## ScB2O4F (Amm2)
HSE06 results
theoretical least direct gap: 6.44 eV

## Sb2Te2Se (P21/m)
HSE06 results
theoretical least direct gap: 0.80 eV
experimental value: Sb2Te2Se (R-3m): band gap = 0.34 eV (296 K, optical transmission)

## Pb2ThTiO6 (lead thorium titanium oxide) (P4mm)
r2SCANh results
theoretical least direct gap: 3.74 eV
density: 8.32 g/cm³
energy above competing phases: 146 meV/atom

## Cs2Bi2ThSe6 (cesium bismuth thorium selenide) (P-31m)
HSE06 results
theoretical least direct gap: 2.42 eV

## RbV(AsO4)2 (C2/m)
HSE06 results
theoretical least direct gap: 2.37 eV

## RbPbLuF6 (rubidium lead lutetium fluoride) (P-6)
HSE06 results
theoretical least direct gap: 6.15 eV

## Ac2S3 (actinium sulfide) (Ia-3), spin-restricted
HSE06 results
theoretical least direct gap: 3.87 eV
density: 5.46 g/cm³
experimental value: Ac2S3 (bcc, I-43d): density = 6.75 g/cm³

## LuOI (Pmmn)
r2SCAN+rVV10 results
theoretical least direct gap: 4.12 eV

## KAs (P212121)
HSE06 results
theoretical least direct gap: 1.33 eV

## Na2TiTeO6 (R3)
r2SCANh results
theoretical least direct gap: 4.31 eV
density: 4.30 g/cm³

## RuTcI4Cl2 (C2/m)
r2SCAN+rVV10 results
theoretical least direct gap: 0.59 eV

## BaZn(BF4)F3 (P21/m)
HSE06 results
theoretical least direct gap: 8.00 eV

## (PCl3)(PIBr2Cl2) (Cm)
r2SCAN+D4 results
theoretical least direct gap: 2.33 eV

## CsRbAu2Cl6 (cesium rubidium gold chloride) (I-4m2)
HSE06 results
theoretical least direct gap: 0.89 eV

## PdSe6Cl2 (P21/c)
HSE06 results
theoretical least direct gap: 1.93 eV

## Na3SrTaO5 (P-1)
HSE06 results
theoretical least direct gap: 5.71 eV